DFT results

Crystal, Symmetry, System, measured, Functional, Remark, Result
orthorhombic Pd3Au, Cmmm, -, -, DFT-PBEsol, -, cell length a 5.561 angstrom; cell length b 7.846 angstrom; length of lattice vector c 2.775 angstrom; mass density 14.16 g cm⁻³; average nearest-neighbor distance ⟨dNN⟩ 2.775 angstrom
monoclinic CrPtPdNi, P2/m, (010)-plane biaxial strain: -0.8%, -, DFT-PBEsol, -, cell length a 4.485 angstrom; cell length b 2.709 angstrom; length of lattice vector c 4.609 angstrom; mass density 12.98 g cm⁻³; average nearest-neighbor distance ⟨dNN⟩ 2.618 angstrom; shortest center-to-vertex distance in the Pt coordination polyhedron 2.618 angstrom
rhombohedral PtAg6, R-3m, pressure: 10 GPa, -, DFT (r2SCAN), -, cell length a 4.482 angstrom; length of lattice vector c 19.20 angstrom; mass density 12.56 g cm⁻³; average nearest-neighbor distance ⟨dNN⟩ 2.731 angstrom; mean distance between the platinum site and the 8 closest atoms 2.744 angstrom
orthorhombic CoPt6Fe5, Cmmm, -, -, DFT-PBEsol, -, cell length a 3.787 angstrom; cell length b 11.39 angstrom; length of lattice vector c 7.418 angstrom; mass density 15.66 g cm⁻³; average nearest-neighbor distance ⟨dNN⟩ 2.638 angstrom; shortest center-to-vertex distance in the Co coordination polyhedron 2.640 angstrom
orthorhombic CrPd2, Fmmm, -, -, DFT-PBEsol, -, cell length a 3.818 angstrom; cell length b 3.822 angstrom; length of lattice vector c 11.35 angstrom; mass density 10.62 g cm⁻³; average nearest-neighbor distance ⟨dNN⟩ 2.630 angstrom
trigonal Al6N2P3As, P3m1, (0001)-plane biaxial strain: +2%, -, DFT (r2SCAN), -, cell length a 3.709 angstrom; length of lattice vector c 17.78 angstrom; mass density 2.804 g cm⁻³; average nearest-neighbor distance ⟨dNN⟩ 2.149 angstrom; shortest center-to-vertex distance in the Al coordination polyhedron 1.877 angstrom; longest Al–neighbour distance in the first coordination sphere 2.446 angstrom
Ni3P2, P-4m2, -, -, DFT (r2SCAN), -, cell length a 3.226 angstrom; length of lattice vector c 5.785 angstrom; mass density 6.563 g cm⁻³; average nearest-neighbor distance ⟨dNN⟩ 2.193 angstrom; shortest center-to-vertex distance in the P coordination polyhedron 2.189 angstrom; longest P–neighbour distance in the first coordination sphere 2.366 angstrom
hexagonal Mg4CuPdGe2, P-6m2, uniaxially strained by -1% along [1-100], -, DFT (r2SCAN), -, cell length a 4.308 angstrom; length of lattice vector c 8.706 angstrom; mass density 4.855 g cm⁻³; average nearest-neighbor distance ⟨dNN⟩ 2.673 angstrom; shortest center-to-vertex distance in the Pd coordination polyhedron 2.489 angstrom; longest Pd–neighbour distance in the first coordination sphere 2.502 angstrom
tetragonal CsK2InBr4, I4/mmm, pressure: 1 GPa, -, hybrid DFT (HSE06), -, cell length a 6.755 angstrom; length of lattice vector c 13.44 angstrom; mass density 3.496 g cm⁻³; average nearest-neighbor distance ⟨dNN⟩ 3.306 angstrom; shortest center-to-vertex distance in the K coordination polyhedron 3.359 angstrom; longest K–neighbour distance in the first coordination sphere 3.381 angstrom
monoclinic Sr2CaGa2As4, C2/m, (001)-plane biaxial strain: -3.6%, -, DFT (r2SCAN), -, cell length a 15.11 angstrom; cell length b 3.966 angstrom; length of lattice vector c 7.615 angstrom; mass density 5.021 g cm⁻³; average nearest-neighbor distance ⟨dNN⟩ 2.650 angstrom; shortest center-to-vertex distance in the Ca coordination polyhedron 2.933 angstrom
orthorhombic InGa4P2Sb3, Imm2, -, -, DFT (r2SCAN), -, cell length a 4.193 angstrom; cell length b 21.19 angstrom; length of lattice vector c 5.886 angstrom; mass density 5.212 g cm⁻³; average nearest-neighbor distance ⟨dNN⟩ 2.496 angstrom
cubic krypton, Fm-3m, pressure: 6 GPa, "Kr (fcc, Fm-3m) at ambient pressure: a = 5.721 Å (80 K); Kr (solid, Fm-3m) at ambient pressure: density 3.09 g/cm³ (solid, cryogenic)", HSE06+D3, -, cell length a 4.979 angstrom; mass density 4.510 g cm⁻³; average nearest-neighbor distance ⟨dNN⟩ 3.521 angstrom; shortest center-to-vertex distance in the Kr coordination polyhedron 3.521 angstrom; longest Kr–neighbour distance in the first coordination sphere 3.521 angstrom; relative volume variation -43.47 %
orthorhombic Cu2SiS2Se, Imm2, -, -, DFT-PBEsol, -, cell length a 3.740 angstrom; cell length b 10.98 angstrom; length of lattice vector c 5.313 angstrom; mass density 4.539 g cm⁻³; average nearest-neighbor distance ⟨dNN⟩ 2.204 angstrom
Bi3Se4, R-3m, at 1 GPa, "Bi3Se4 (R-3m) at ambient pressure: a = 4.23, c = 40.4 Å (powder XRD)", r2SCAN+D3(BJ), -, cell length a 4.309 angstrom; length of lattice vector c 36.91 angstrom; mass density 7.913 g cm⁻³; average nearest-neighbor distance ⟨dNN⟩ 2.895 angstrom; shortest center-to-vertex distance in the Se coordination polyhedron 2.845 angstrom; longest Se–neighbour distance in the first coordination sphere 3.144 angstrom
tetragonal FePd2Ni5, I4/mmm, -, -, DFT-PBEsol, -, cell length a 3.643 angstrom; length of lattice vector c 14.00 angstrom; mass density 10.05 g cm⁻³; average nearest-neighbor distance ⟨dNN⟩ 2.472 angstrom; shortest center-to-vertex distance in the Fe coordination polyhedron 2.438 angstrom; longest Fe–neighbour distance in the first coordination sphere 2.576 angstrom
HfTa2VC3, R3m, -, -, DFT (r2SCAN), -, cell length a 3.119 angstrom; length of lattice vector c 30.34 angstrom; mass density 12.22 g cm⁻³; average nearest-neighbor distance ⟨dNN⟩ 2.168 angstrom; shortest center-to-vertex distance in the Ta coordination polyhedron 2.201 angstrom; longest Ta–neighbour distance in the first coordination sphere 2.293 angstrom
orthorhombic Y3TaO7, Cmcm, -, -, DFT (r2SCAN), -, cell length a 7.410 angstrom; cell length b 10.49 angstrom; length of lattice vector c 7.471 angstrom; mass density 6.399 g cm⁻³; average nearest-neighbor distance ⟨dNN⟩ 2.092 angstrom
Al3BN4, Imm2, -, -, hybrid DFT (HSE06), -, cell length a 2.976 angstrom; cell length b 9.271 angstrom; length of lattice vector c 5.434 angstrom; mass density 3.274 g cm⁻³; average nearest-neighbor distance ⟨dNN⟩ 1.693 angstrom
trigonal In3Ag2Co2Sb3, P3m1, pressure: 8 GPa, -, DFT (r2SCAN), -, cell length a 4.107 angstrom; length of lattice vector c 13.39 angstrom; mass density 8.860 g cm⁻³; average nearest-neighbor distance ⟨dNN⟩ 2.605 angstrom; shortest center-to-vertex distance in the Ag coordination polyhedron 2.602 angstrom; longest Ag–neighbour distance in the first coordination sphere 3.158 angstrom
monoclinic C22H14N2, P2_1/c, pressure: 3 GPa, -, r2SCAN+D3(BJ), -, cell length a 8.858 angstrom; cell length b 4.994 angstrom; length of lattice vector c 14.57 angstrom; mass density 1.678 g cm⁻³; average nearest-neighbor distance ⟨dNN⟩ 1.154 angstrom; shortest center-to-vertex distance in the C coordination polyhedron 1.075 angstrom
monoclinic Pd5PtSn8, P2/m, -, -, DFT (r2SCAN), -, cell length a 7.344 angstrom; cell length b 4.307 angstrom; length of lattice vector c 9.697 angstrom; mass density 9.375 g cm⁻³; average nearest-neighbor distance ⟨dNN⟩ 2.717 angstrom; cell angle beta (conventional cell) 104.5 deg
trigonal MoSnO2, P3m1, -, -, r2SCAN+rVV10, -, cell length a 2.924 angstrom; length of lattice vector c 7.194 angstrom; mass density 7.691 g cm⁻³; average nearest-neighbor distance ⟨dNN⟩ 2.152 angstrom
TiSe2, P63mc, +1.6% biaxial strain in the (0001) plane, "unstrained TiSe2 (hexagonal, P-3m1): density 5.26 g/cm³", r2SCAN+D3(BJ), -, cell length a 3.593 angstrom; length of lattice vector c 12.17 angstrom; mass density 5.024 g cm⁻³; average nearest-neighbor distance ⟨dNN⟩ 2.559 angstrom; shortest center-to-vertex distance in the Ti coordination polyhedron 2.557 angstrom; longest Ti–neighbour distance in the first coordination sphere 2.562 angstrom
cubic silane, I-43m, (111)-plane biaxial strain: -1.6%, -, HSE06+D3, doubtful: two programs disagree under rVV10, cell length a 5.152 angstrom